Task: estimate the rVV10 result for C10H24Cu2N4O8 (space group P-1) (external pressure of 2 GPa) (remark: not the ground state).
Answer: net moment 0.0 μB/atom

Q: What does HSE06 give for Co1 Fe4 Mn2 Ni5 (space group Pmm2) (uniaxial [010] strain of -0.5%)?
A: The net moment is 2.0 μB/atom.

Task: estimate the TM result for cerium fluorosulfide (CeSF) (space group P6_3/mmc).
Answer: net moment 0.3 μB/atom

Task: estimate the r²SCAN result for Co2 Ni1 O6 Rb4 (space group P-1).
Answer: net moment 0.0 μB/atom

Q: What does rSCAN give for ilmenite-type nickel titanate?
A: The net moment is 0.4 μB/atom.
In the lab, it shows a saturation moment per atom of 0.446 μB (in a saturating field, 1.5 K, pulsed-field magnetisation).

Q: What does r²SCAN give for Al10 Ti1 W1 (space group P312)?
A: The net moment is 0.1 μB/atom.

Q: What does HISS give for Tl2NiCl5 (space group I4mm)?
A: The net moment is 0.1 μB/atom.

Q: What does N12 give for C2H8MnN2O4Te2 (space group P2_1/c) (external pressure of 8 GPa)?
A: The net moment is 0.3 μB/atom.

Task: estimate the mBEEF result for ScTi2VO6 (space group R3) (R3 order with 100% unlike pairs).
Answer: net moment 0.4 μB/atom

Q: What does PBEsol give for Al1 Ce1 Mg3 Ni1 (space group Cmcm)?
A: The net moment is 0.1 μB/atom.

Task: estimate the PBEsol result for manganese sulfide (MnS) (space group Cmc2_1).
Answer: net moment 0.0 μB/atom

Q: What does PBEsol+SOC give for rutile vanadium dioxide (+−+− spin arrangement)?
A: The net moment is 0.0 μB/atom.